LaPdGa2Al4 (space group P4/mmm); mBEEF; volume 19 Å³ per atom
ordered ZnSe0.5Te0.5 (space group R-3m); HSE06; volume 21 Å³ per atom
Ga2AlAs3 (space group P3m1), at 1 GPa; PBEsol; volume 22 Å³ per atom
Ag4Al3 (space group Immm); BEEF-vdW; volume 17 Å³ per atom
ordered Ge0.5Si3.5C (space group R3m), (0001)-plane biaxial strain: -2%; GFN1-xTB (tight binding); volume 17 Å³ per atom
BiSbSSe2 (space group C2/m); LDA; volume 26 Å³ per atom
NiCuAl (space group Cmcm), (010)-plane biaxial strain: +1.2%; PET-OMat-S (machine-learned potential); volume 12 Å³ per atom
2H-NbSe2 (space group P63/mmc), +3% biaxial strain in the (0001) plane; r2SCAN+D3(BJ); volume 23 Å³ per atom [measured: unstrained NbSe2 (P63/mmc): volume = 21.44 Å³/atom (diffraction)]
LaSb2O4Br (space group P4/mmm); HSE06; volume 17 Å³ per atom
CuZn2AlTe4 (space group I-42m); PET-OMat-S (machine-learned potential); volume 29 Å³ per atom
Ga2AlNP2 (space group I-4m2), uniaxial strain ∥ [001]: +3%; PBEsol+D3(BJ); volume 17 Å³ per atom
hcp Co (space group P63/mmc); HSE06 (remark: doubtful: it relaxed to a cell whose proportions differ from the given one's by over 8%); volume 12 Å³ per atom [measured: volume = 11.08 Å³/atom (diffraction)]
Ba2PdCu (space group Amm2); r2SCAN; volume 32 Å³ per atom
RuPt5 (space group Cmmm); PBEsol; volume 15 Å³ per atom
gamma-Mg2GeO4, uniaxial strain ∥ [001]: +3.6%; rigid-ion Morse (force field); volume 11 Å³ per atom [measured: unstrained Mg2GeO4 (Fd-3m): volume = 10.01 Å³/atom (diffraction)]
GeBi2Te4 (space group R-3m); GFN1-xTB (tight binding); volume 28 Å³ per atom [measured: volume = 29.61 Å³/atom (diffraction)]
B2NP (space group P3m1); PBEsol; volume 9 Å³ per atom
TiWP (space group Pmmn); MACE-MPA-0 (machine-learned potential); volume 15 Å³ per atom
gamma-Si3N4 (space group Fd-3m), (111)-plane biaxial strain: +2%; r2SCAN; volume 9 Å³ per atom [measured: unstrained Si3N4 (P63/m): volume = 10.39 Å³/atom (200 K, diffraction)]
SbOCl (space group P4/nmm); SCAN+rVV10; volume 18 Å³ per atom [measured: SbOCl (P21/c): volume = 22.66 Å³/atom (diffraction)]
pseudobrookite-type Sc2TiO5; rigid-ion Morse (force field); volume 13 Å³ per atom
InGa2P2Sb (space group Imm2), uniaxial strain ∥ [010]: -0.75%; r2SCAN; volume 25 Å³ per atom
CuSbN2 (space group I-42d); PBEsol; volume 13 Å³ per atom
SnPbTe2 (space group P4/mmm); r2SCAN+rVV10; volume 33 Å³ per atom
MgSnCu3Ag (space group R3m); r2SCAN-L; volume 16 Å³ per atom
VGaF6 (space group R-3), (0001)-plane biaxial strain: +1.5%; PBEsol; volume 12 Å³ per atom
Al3PSb2 (space group P3m1); PBEsol; volume 26 Å³ per atom
MoSnO4 (space group P213); PBEsol; volume 16 Å³ per atom
zinc-blende Si0.5Ge0.5, uniaxial strain ∥ [110]: +1%; MACE-MPA-0 (machine-learned potential); volume 22 Å³ per atom
ordered Al0.5In0.5N (space group P-4m2), uniaxial strain ∥ [100]: +2%; r2SCAN; volume 13 Å³ per atom
ZnO (space group F-43m); TM; volume 12 Å³ per atom [measured: ZnO (P63mc): volume = 11.90 Å³/atom (298 K, diffraction)]
SrMg2N2 (space group P-3m1), uniaxial strain ∥ [1-100]: +0.75%; PBEsol; volume 14 Å³ per atom